Calculated properties

tetragonal Ti3VC2N2 [P4/mmm, #123] | rev-vdW-DF2 | theoretical band gap: 0.00 eV
orthorhombic PtRhRuNb [Pmmm, #47], on the lattice of MoRuRhPt | r²SCAN+SOC | theoretical band gap: 0.00 eV
Al3N2As [P63mc], on the lattice of Ga3N2As | sX-LDA | theoretical band gap: 0.00 eV
tetragonal ZrCl4 [I-42m, #121], at 2 GPa | DFT-LDA | theoretical band gap: 3.74 eV
monoclinic Nb2TiCN2 [Cm, #8] | AM05 | theoretical band gap: 0.00 eV
cubic WVNbTa [F-43m, #216] | DFT-LDA | theoretical band gap: 0.00 eV
rhombohedral Be2CsBO3F2 [R32, #155] | DFT (PBEsol) | theoretical band gap: 6.06 eV; vs observed: optical gap = 8.23 eV (UV absorption edge)
triclinic SnCdCuAgSeS3 [P1, #1], +3% biaxial strain in the (010) plane | DFT (PBEsol) | theoretical band gap: 0.00 eV
cubic SnZrRa2O6 [Fm-3m, #225] | HSE06 hybrid DFT | theoretical band gap: 5.49 eV
rhombohedral Hg2Cd3S5 [R3m, #160] | DSH | theoretical band gap: 1.41 eV
VNiSb [F-43m], at 2.5 GPa | HSE06 hybrid DFT | theoretical band gap: 0.00 eV
hexagonal Hf4C2SbTe [P-6m2, #187] | r2SCAN meta-GGA | theoretical band gap: 0.00 eV